Calculated properties

[Boltzmann equation in r²SCAN+U, with O's mass set to 32] MnPd3O6 [Cmmm], temperature: 300, mass of: O, mass: 32.0 (remark: without scattering by spins): orientation-averaged phonon thermal conductivity at 300 K from the Boltzmann transport equation using r²SCAN+U and a modified mass for one element = 17.94 W/(m·K), largest eigenvalue of the κl tensor at 300 K (Peierls–Boltzmann equation, r2SCAN+U, mass of one species rescaled) = 22.88 W/(m·K), lowest directional κL at 300 K (r2SCAN+U, phonon BTE, one element's mass altered) = 13.48 W/(m·K), κL,max/κL,min at 300 K with the mass of one element modified (r²SCAN+U, BTE) = 1.70, average κL without isotope scattering at 300 K (r2SCAN+U BTE, one element's mass changed) = 18.26 W/(m·K), a-axis lattice thermal conductivity at 300 K (BTE, r2SCAN+U, atomic mass of one element modified) = 17.46 W/(m·K)
[r²SCAN+U] MnMgBi2O6 [#14], temperature: 300, grain: 50 (remark: without scattering by spins): lattice thermal conductivity along the most conductive direction at 300 K (BTE, r2SCAN+U) = 1.87 W/(m·K), average κL at 300 K without isotope scattering (r2SCAN+U, phonon BTE) = 1.65 W/(m·K), κph,a (300 K, r2SCAN+U BTE) = 1.85 W/(m·K), b-axis κL at 300 K from the phonon BTE with r2SCAN+U = 1.45 W/(m·K), r²SCAN+U Boltzmann transport lattice thermal conductivity κ_lat along [001] at 300 K = 1.71 W/(m·K)
[HSE06+D3] BeK4P2 [#166]: volume per atom = 29.9 Å³ per atom; vs measured: volume 32.36 Å³/atom (diffraction)
[anisotropic Eliashberg theory in r²SCAN] Tm3AsS2 [#71]: anisotropic Migdal–Eliashberg critical temperature Tc (r²SCAN, SOC-corrected where applicable) = 0.5 K
[HSE06+D3] CaSn2O3 [Pnma]: calculated Eg (direct) = 2.07 eV, bandgap calculated with spin–orbit coupling (SOC) = 1.97 eV, mass per unit volume = 5.25 g/cc, energy above the lowest-energy combination of other phases = 140 meV/atom
[rev-vdW-DF2] RuKAs [#129]: total magnetic moment per atom = 0.00 Bohr magnetons per atom
[r2SCAN] LiHfON [I41md]: shear modulus = 102 GPa, Young modulus = 251 GPa
[r2SCAN] PdZr2Sb3 [#115]: mass per unit volume = 8.04 g/cc, energy above the lowest-energy combination of other phases = 87 meV/atom, E_coh = 4.52 eV/atom, density of states at the Fermi level = 0.45 per eV per atom